Computed values

Ga2Al2N3P (space group P3m1), (11-20) surface, 8.3 Å film | DFT-PBE | CBM depth below vacuum 3.86 eV
PdSi (space group P213), (001) surface, 4.9 Å film | DFT-PBE | mean nearest-neighbor separation 2.486 Å | distance between the top and bottom atomic planes of the slab 3.027 Å | minimum nearest-neighbour distance 2.467 Å
Sb2Se3 (antimony(III) selenide), iodine atom occupying a selenium lattice site (site 1 of 3) in a sheet, 16.7% I | DFT-HSE06 | calculated electronic gap between occupied and empty levels 0.535 eV | net spin magnetic moment per cell 1 Bohr magnetons | largest atomic spin magnetic moment 0.343 Bohr magnetons
Sr3Fe2O5Cl2 (space group I4/mmm) | DFT-PBEsol (remark: not the ground state) | a 3.867 Å | lattice constant c 23.69 Å; vs expt.: a = 3.947, c = 23.799 Å (powder XRD)
intermetallic Pd3AuSn2 (space group P-3m1), neutral palladium vacancy (14-fold site), 36-atom cell | DFT-PBEsol | mean outward NN displacement Δr around the defect -0.037 Å | largest atomic shift in the host crystal 0.161 Å
FeB-type TiSi (space group Pnma), (010) surface, 3.6 Å film | DFT (LDA) | average DOS within approximately ±0.2 eV of the Fermi level 0.907 states/eV per atom
vacancy-ordered double perovskite cesium hexaiodoplatinate(IV) | DFT-PBEsol | calculated band-gap energy 0.32 eV; vs expt.: optical gap 1.3 eV (powder, UV-vis-NIR with integrating sphere)
matteuccite (NaH3SO5), nitrogen atom occupying an oxygen lattice site (site 5 of 5), 10% N | DFT-PBEsol | calculated widest band gap in the vicinity of the Fermi level 3.409 eV | calculated electronic gap between occupied and empty levels 1.955 eV
Si2GeSn (space group Pmm2), neutral tin self-interstitial, 32-atom cell, from the pure elements | DFT (LDA) | E_f 3.64 eV
LaAlH6 (lanthanum aluminum hydride) (space group R-3m), (11-20) face, 6.4 Å film | HSE06@PBE | CBM depth below vacuum 2.44 eV
SnGe2Si7C2 (space group Cm) | LAK | average DOS within approximately ±0.4 eV of the Fermi level 0.081 states/eV per atom
NaCl (common salt) | rev-vdW-DF2 | average volume per atom 22.6 Å³ per atom; vs expt.: volume 22.43 Å³/atom (298 K, diffraction)
B4 magnesium monoxide | DFT-r2SCAN | average volume per atom 11.7 Å³ per atom; vs expt.: MgO (Fm-3m): volume 9.35 Å³/atom (300 K, diffraction)
alpha-cristobalite silicon(IV) oxide, (1 0 0) face, 10.1 Å film | DFT-HSE06 | calculated band-gap energy 4.22 eV; vs expt.: bulk SiO2 (amorphous, fused silica): band gap 8.9 eV
Ge5SiN8 (space group F-43m), neutral nitrogen vacancy (next to 4 Ge), 28-atom cell | DFT-PBEsol | mean outward NN displacement Δr around the defect -0.007 Å | largest atomic shift in the host crystal 0.161 Å
P-aurous bromide, nanosheet, 4 layers | revTPSS | ionisation energy 5.29 eV